Calculated properties

When BeO (beryllium oxide) in P42/mnm, tetragonal ((110) in-plane biaxial strain of -1%) is calculated with PBEsol on HSE06 bands + SOC, the isotropic average of the electron mobility at room temperature is 434.6 cm²/Vs, the average in-plane electron mobility at room temperature (strain plane) is 445.9 cm²/Vs and the electron mobility perpendicular to the strained plane at room temperature is 412.0 cm²/Vs.

When NbCoIrSi2 in I-4m2, tetragonal is calculated with r2SCAN+rVV10, the near-Fermi-level density of states (DOS, window half-width ≈ 0.2 eV) is 0.402 states/eV per atom.

When InAg2Bi in Pm (at 8 GPa) is calculated with PBEsol, the a is 3.353 angstrom, the b-axis lattice constant is 4.529 angstrom, the unit-cell parameter c is 5.586 angstrom, the density is 11.07 g/cc, the mean distance to the closest neighbouring atom is 2.837 angstrom and the average of the 9 shortest interatomic distances from the Ag site is 2.907 angstrom.

We ran HSE06 on MgHfAgZn in F-43m, cubic and found that its near-Fermi-level density of states (DOS, window half-width ≈ 0.2 eV) is 0.333 states/eV per atom, its average electron speed at the Fermi level is 7.760 10⁵ m/s, its G_H is 44.14 GPa, its E_Hill is 114.4 GPa, its elastic stiffness constant C11 is 125.4 GPa and its elastic stiffness constant C12 is 77.61 GPa.

When SiGe4C in I-4m2, tetragonal (pressure: 3 GPa) is calculated with PBEsol+D3, the calculated band gap is 0.00 eV.

When rock-salt titanium carbide in Fm-3m, cubic (uniaxial strain ∥ [110]: +1%) is calculated with GFN1-xTB (tight binding) (remark: without LO-TO splitting), the top zone-centre optical mode is 387 cm⁻¹.

When CuZnHgBS4 in I-4, tetragonal is calculated with vdW-DF-cx+U, the volume per atom is 17.5 Å³ per atom.

We ran WC on TaAl in P63/mmc, hexagonal and found that its near-Fermi-level density of states (DOS, window half-width ≈ 0.2 eV) is 0.485 states/eV per atom and its average electron speed at the Fermi level is 5.856 10⁵ m/s.

When Ge2N2O in Cmc21, orthorhombic is calculated with PET-OMAD-S (machine-learned potential), the incompressibility is 76 GPa.

We ran optB88-vdW on Sn4SSe7 in P3m1, trigonal (with the lattice vectors of Pt4SSe7) and found that its near-Fermi-level density of states (DOS, window half-width ≈ 0.4 eV) is 0.150 states/eV per atom.

We ran r²SCAN on CSi7 in Pmm2, orthorhombic and found that its minimum optical phonon frequency ω_min at the Γ point (imaginary modes negative) is 139.4 cm⁻¹.

When SnZrI4Cl2 in P-1, triclinic is calculated with r²SCAN, the hole effective mass m_h* harmonically averaged over directions is 0.693 mₑ, the G_H is 8.18 GPa, the E_Hill is 20.47 GPa, the Γ-point frequency of the computational cell's topmost phonon branch is 266.2 cm⁻¹, the alloy formation enthalpy from the R-3 parent compounds SnZrCl6 and SnZrI6 is 20.01 meV atom⁻¹ and the polycrystalline Poisson's ratio ν (Hill average) is 0.251.

We ran PBEsol on WAs2 (tungsten diarsenide) in P6422, hexagonal and found that its near-Fermi-level density of states (DOS, window half-width ≈ 0.2 eV) is 0.477 states/eV per atom.

We ran r2SCAN50 on GaAl3P2As2 in Pmm2 (at 1.5 GPa) and found that its calculated band gap is 4.13 eV.

We ran MACE-MPA-0 (machine-learned potential) on Ti3RuCu4 in P4/mmm, tetragonal (remark: without LO-TO splitting) and found that its top zone-centre optical mode is 296 cm⁻¹.

We ran rev-vdW-DF2 on In2Ga2AsSb3 in Pmm2, orthorhombic ((100) in-plane biaxial strain of +2%) and found that its volume per atom is 32.4 Å³ per atom.

Experimentally, unstrained ZrC (Fm-3m) has a volume of 12.98 Å³/atom (298 K, diffraction). We ran HSE06 on rock-salt zirconium carbide (uniaxial strain ∥ [111]: -1%) and found that its volume per atom is 12.8 Å³ per atom.

When Nb5Pb3 in Cmmm, orthorhombic is calculated with LDA, the near-Fermi-level density of states (DOS, window half-width ≈ 0.2 eV) is 0.722 states/eV per atom.

We ran r²SCAN on ZnCd3O2S2 in C2, monoclinic and found that its formation energy per atom is -1.04 eV/atom.

Experimentally, PbSnF4 (fluorite, Fm-3m) has a band gap of 3.5 eV (quenched to room temperature). We ran HLE17 on PbSnF4 (lead tin fluoride) in Amm2, orthorhombic and found that its calculated band gap is 4.43 eV.

We ran PET-MAD-S 1.6 (machine-learned potential) on Cd5S2Se3 in Imm2, orthorhombic (remark: without LO-TO splitting) and found that its top zone-centre optical mode is 282 cm⁻¹.

We ran HSE06 on KSrI3 in Cmcm, orthorhombic (pressure: 4 GPa) and found that its calculated lowest direct band-gap energy E_dir is 4.752 eV.

When BaSrHf3S8 in Cm is calculated with M08-HX, the calculated band gap is 4.90 eV.

We ran HSE06 on In3AlO6 in R-3, rhombohedral and found that its calculated band gap is 3.38 eV.